Computed values

r²SCAN predicts that alpha-FeSi2 (remark: the magnetic order is undecided) has a highest magnetic moment on any atom of 0.18 μB, a spontaneous magnetization of 0.05 T, an absolute DOS spin polarization at E_F of 73 % and an energy by which FM order is favored over the best competing order of 0.0 meV per magnetic atom. PBE gives L12 NiPt3 [Pm-3m, no. 221] a highest magnetic moment on any atom of 0.88 μB, a spontaneous magnetization of 0.00 T, an absolute DOS spin polarization at E_F of 0.0 % and an energy by which FM order is favored over the best competing order of -1 meV per magnetic atom. r²SCAN predicts that GdN [Fm-3m, no. 225] has a highest magnetic moment on any atom of 6.93 μB, a spontaneous magnetization of 2.65 T, an absolute DOS spin polarization at E_F of 100 % and an energy by which FM order is favored over the best competing order of 10 meV per magnetic atom. Experimentally, it has a saturation moment per atom of 3.5 μB. Experimentally, GdN (Fm-3m) has an ordered moment of 7 μB (film, 79.4 nm, for Gd, SQUID saturation magnetisation). r²SCAN predicts that AgCdSb2O7 [Imma, no. 74] has a highest magnetic moment on any atom of 0.43 μB, a spontaneous magnetization of 0.00 T and an energy by which FM order is favored over the best competing order of -5 meV per magnetic atom. r²SCAN predicts that Y2NiSi2 [C2/m, no. 12] (remark: the magnetic order is undecided) has a highest magnetic moment on any atom of 0.18 μB, a spontaneous magnetization of 0.08 T, an absolute DOS spin polarization at E_F of 35 % and an energy by which FM order is favored over the best competing order of 3 meV per magnetic atom. r2SCAN+rVV10 predicts that CaCoSi [P4/nmm, no. 129] has a highest magnetic moment on any atom of 0.86 μB, a spontaneous magnetization of 0.00 T, an absolute DOS spin polarization at E_F of 0.0 % and an energy by which FM order is favored over the best competing order of -26 meV per magnetic atom. r²SCAN gives GdIrSn [P-62m] a highest magnetic moment on any atom of 7.10 μB, a spontaneous magnetization of 1.32 T, an absolute DOS spin polarization at E_F of 1 % and an energy by which FM order is favored over the best competing order of 4 meV per magnetic atom. PBE gives Ce4Rh3 [I-43d, no. 220] a highest magnetic moment on any atom of 0.44 μB, a spontaneous magnetization of 0.15 T, an absolute DOS spin polarization at E_F of 37 % and an energy by which FM order is favored over the best competing order of 1 meV per magnetic atom. r²SCAN predicts that Ru2FeSi [Fm-3m, no. 225] has a highest magnetic moment on any atom of 3.21 μB, a spontaneous magnetization of 0.94 T, an absolute DOS spin polarization at E_F of 80 % and an energy by which FM order is favored over the best competing order of 107 meV per magnetic atom. Experiment gives it an ordered moment of 3.7 μB (Heusler, L21/B2, for Fe, 4.2 K). r2SCAN+U gives Na3FeO4 [C2/m, no. 12] (remark: the magnetic order is undecided) a highest magnetic moment on any atom of 2.84 μB, a spontaneous magnetization of 0.45 T, an absolute DOS spin polarization at E_F of 40 % and an energy by which FM order is favored over the best competing order of -0.3 meV per magnetic atom. r²SCAN gives TcFeAl4 [F222, no. 22] a highest magnetic moment on any atom of 1.72 μB, a spontaneous magnetization of 0.14 T, an absolute DOS spin polarization at E_F of 97 % and an energy by which FM order is favored over the best competing order of 25 meV per magnetic atom. r²SCAN gives Sr2GdAlO5 [Fmmm, no. 69] a highest magnetic moment on any atom of 6.86 μB, a spontaneous magnetization of 0.00 T and an energy by which FM order is favored over the best competing order of -1 meV per magnetic atom. r²SCAN predicts that NpNSe [P4/nmm] has a highest magnetic moment on any atom of 2.13 μB, a spontaneous magnetization of 0.00 T, an absolute DOS spin polarization at E_F of 0.0 % and an energy by which FM order is favored over the best competing order of -133 meV per magnetic atom. r²SCAN gives La3CuHfS7 [P63, no. 173] (remark: the magnetic order is undecided) a highest magnetic moment on any atom of 0.08 μB, a spontaneous magnetization of 0.00 T, an absolute DOS spin polarization at E_F of 51 % and an energy by which FM order is favored over the best competing order of 1 meV per magnetic atom. r2SCAN+rVV10 predicts that MnCl2 [Pmmn, no. 59] has a highest magnetic moment on any atom of 4.31 μB, a spontaneous magnetization of 0.00 T and an energy by which FM order is favored over the best competing order of -33 meV per magnetic atom. PBE gives CsNi2Se2 [I4/mmm] a highest magnetic moment on any atom of 0.57 μB, a spontaneous magnetization of 0.00 T, an absolute DOS spin polarization at E_F of 0.0 % and an energy by which FM order is favored over the best competing order of -6 meV per magnetic atom. r²SCAN predicts that MgMnAu4Zn2 [R-3m, no. 166] has a highest magnetic moment on any atom of 4.17 μB, a spontaneous magnetization of 0.00 T, an absolute DOS spin polarization at E_F of 0.0 % and an energy by which FM order is favored over the best competing order of -11 meV per magnetic atom. r²SCAN gives Nb2HSe4 [Pmma] a highest magnetic moment on any atom of 0.21 μB, a spontaneous magnetization of 0.07 T, an absolute DOS spin polarization at E_F of 47 % and an energy by which FM order is favored over the best competing order of 0.0 meV per magnetic atom. PBE predicts that AcNi2 [P6/mmm, no. 191] has a highest magnetic moment on any atom of 0.11 μB, a spontaneous magnetization of 0.04 T, an absolute DOS spin polarization at E_F of 17 % and an energy by which FM order is favored over the best competing order of 0.0 meV per magnetic atom. r2SCAN+rVV10 gives LaZrAs [I4/mmm, no. 139] (remark: the magnetic order is undecided) a highest magnetic moment on any atom of 0.22 μB, a spontaneous magnetization of 0.00 T, an absolute DOS spin polarization at E_F of 0.0 % and an energy by which FM order is favored over the best competing order of -4 meV per magnetic atom. r²SCAN predicts that MgMnAu5Zn3 [R3m, no. 160] has a highest magnetic moment on any atom of 4.18 μB, a spontaneous magnetization of 0.32 T, an absolute DOS spin polarization at E_F of 12 % and an energy by which FM order is favored over the best competing order of 23 meV per magnetic atom. r²SCAN predicts that TlGdO2 [R-3m] has a highest magnetic moment on any atom of 6.86 μB, a spontaneous magnetization of 0.00 T and an energy by which FM order is favored over the best competing order of -5 meV per magnetic atom. r²SCAN gives TlMo6S8 [R-3] (remark: the magnetic order is undecided) a highest magnetic moment on any atom of 0.10 μB, a spontaneous magnetization of 0.05 T, an absolute DOS spin polarization at E_F of 20 % and an energy by which FM order is favored over the best competing order of 0.0 meV per magnetic atom. r²SCAN gives YThV2Si2 [P4mm, no. 99] a highest magnetic moment on any atom of 0.20 μB, a spontaneous magnetization of 0.00 T, an absolute DOS spin polarization at E_F of 0.0 % and an energy by which FM order is favored over the best competing order of -5.4 meV per magnetic atom. r²SCAN gives Ni6InSb [P4/mmm, no. 123] (remark: the magnetic order is undecided) a highest magnetic moment on any atom of 0.07 μB, a spontaneous magnetization of 0.03 T, an absolute DOS spin polarization at E_F of 41 % and an energy by which FM order is favored over the best competing order of 0.0 meV per magnetic atom. r2SCAN+rVV10 predicts that ThTiSb [I4/mmm, no. 139] has a highest magnetic moment on any atom of 1.32 μB, a spontaneous magnetization of 0.00 T, an absolute DOS spin polarization at E_F of 0.0 % and an energy by which FM order is favored over the best competing order of -63 meV per magnetic atom. r²SCAN predicts that NiPdF4 [Cmmm, no. 65] has a highest magnetic moment on any atom of 1.66 μB, a spontaneous magnetization of 0.00 T and an energy by which FM order is favored over the best competing order of -67 meV per magnetic atom. r²SCAN predicts that CaLaSi2 [Pmmn, no. 59] (remark: the magnetic order is undecided) has a highest magnetic moment on any atom of 0.17 μB, a spontaneous magnetization of 0.06 T, an absolute DOS spin polarization at E_F of 21 % and an energy by which FM order is favored over the best competing order of 2 meV per magnetic atom. r²SCAN predicts that AcMgSi [P4/nmm, no. 129] has a highest magnetic moment on any atom of 0.23 μB, a spontaneous magnetization of 0.11 T, an absolute DOS spin polarization at E_F of 8 % and an energy by which FM order is favored over the best competing order of 13 meV per magnetic atom. r2SCAN+rVV10 predicts that YCoC [P42/mmc, no. 131] has a highest magnetic moment on any atom of 1.33 μB, a spontaneous magnetization of 0.00 T, an absolute DOS spin polarization at E_F of 0.0 % and an energy by which FM order is favored over the best competing order of -68 meV per magnetic atom. r²SCAN predicts that BaNbF6 [R-3m, no. 166] (remark: the magnetic order is undecided) has a highest magnetic moment on any atom of 0.48 μB, a spontaneous magnetization of 0.10 T and an energy by which FM order is favored over the best competing order of 0.0 meV per magnetic atom. r²SCAN gives ThOsSi [P4/nmm, no. 129] a highest magnetic moment on any atom of 0.06 μB, a spontaneous magnetization of 0.04 T, an absolute DOS spin polarization at E_F of 77 % and an energy by which FM order is favored over the best competing order of 19 meV per magnetic atom.